Computed values

When lanthanum titanium trioxide (LaTiO3) in P3m1, no. 156 (on the lattice of LaScO3) is calculated with PBEsol, the calculated band gap is 0.00 eV. In experiments on unstrained LaTiO3 (Pnma), the band gap is 0.2 eV (300 K, optical conductivity).